Simulation summary

compound; space group; system; observed; functional; remark; formation energy [eV atom⁻¹]
WMoSe2Te2; Pmn2_1, No. 31; sheet, layer count 1; -; PET-OMat-S+D3(BJ) (machine-learned potential); -; -0.23
Ge4HfSn2SiO16; P1, No. 1; -; -; MACE-MPA-0 (machine-learned potential); -; -2.06
Ag4In7Bi; Amm2, No. 38; -; -; MACE-MPA-0 (machine-learned potential); -; -0.03
ordered InSe0.5S0.5; P-3m1, No. 164; sheet, layer count 1; -; MACE-MPA-0+D3(BJ) (machine-learned potential); -; -0.49
YAl2N3; P-3m1; -; -; r²SCAN; doubtful: it includes the strain energy of another functional's geometry; -1.40
Ge8S2Se5Te; Pm, No. 6; -; -; GGA-PBE; doubtful: it includes the strain energy of another functional's geometry; -0.21
LaGe2TaO8; I-4m2, No. 119; -; -; GGA-PBE; doubtful: it includes the strain energy of another functional's geometry; -2.22
RbK2AuO; P4/mmm, No. 123; -; -; GGA-PBE; -; -0.71
RbAlF4; P4/mbm, No. 127; -; -; PET-MAD-S 1.6 (machine-learned potential); -; -3.67
Sc2AlGaSiO8; Cm, No. 8; -; -; GGA-PBE; doubtful: it includes the strain energy of another functional's geometry; -2.77
LaThZn; Ima2; -; -; GGA-PBEsol; -; -0.11
Sb2Se3; Pnma; sheet, 1 layer; -; r2SCAN+rVV10; doubtful: it includes the strain energy of another functional's geometry; -0.17
IrPtSi2; Pmc2_1, No. 26; -; -; LDA; doubtful: it includes the strain energy of another functional's geometry; -0.78
Zr2Sn2Se5S3; -; sheet; -; LDA; doubtful: it includes the strain energy of another functional's geometry; -0.83
tarbuttite (HZn2PO5); -; -; -; r²SCAN; doubtful: it includes the strain energy of another functional's geometry; -1.92
Al6As5P; Cm; -; -; GGA-PBE; -; -0.51
Sr2Ca2AsPBr2; I4/mmm, No. 139; -; -; GGA-PBE; -; -1.49
Ge2SnSi3N8; Pm, No. 6; -; -; GGA-PBE; doubtful: it includes the strain energy of another functional's geometry; -0.38
TaNbCN; P3m1, No. 156; -; -; PET-OMAD-S (machine-learned potential); -; -1.00
In2AlGaP2As2; Fmm2, No. 42; -; -; optB88-vdW; -; -0.34
MnFe2Pt2Ni7; Pmm2; -; -; GGA-PBE; -; -0.16
LiF; Fm-3m; -; formation enthalpy -616.9 kJ/mol (298 K, NIST-JANAF thermochemical tables); GGA-PBE; doubtful: it includes the strain energy of another functional's geometry; -2.93
InAlO3; Cm; -; -; vdW-DF-C09; -; -2.35
MnFeSSe; Pmm2; -; -; LDA; doubtful: it includes the strain energy of another functional's geometry; -0.45
w-BN; P6_3mc, No. 186; -; formation enthalpy -262 kJ/mol (w-BN (wurtzitic), 298 K, derived from measured w-BN to h-BN transformation enthalpy, differential scanning calorimetry); LDA; -; -1.58
Y8Cl7F; -; sheet; -; GGA-PBEsol; doubtful: it includes the strain energy of another functional's geometry; -1.63
Ga7AsP3Sb3; R3, No. 146; -; -; GGA-PBE; -; -0.26
K2TaBiO6; Fm-3m, No. 225; -; -; GGA-PBE; -; -1.87
Hf3NbN4; C2/m, No. 12; -; -; GGA-PBE; doubtful: it includes the strain energy of another functional's geometry; -1.73
Pb4SnSeTe4; Imm2, No. 44; -; -; MS2; doubtful: it includes the strain energy of another functional's geometry; -0.36
Co4IrPtNi2Si8; Cm, No. 8; -; -; PET-OMat-S (machine-learned potential); -; -0.56
HfO2; Pbca; -; HfO2 (monoclinic, P21/c): formation enthalpy -1140 kJ/mol, or -3.93 eV/atom (298 K); GGA-PBE; doubtful: it includes the strain energy of another functional's geometry; -3.56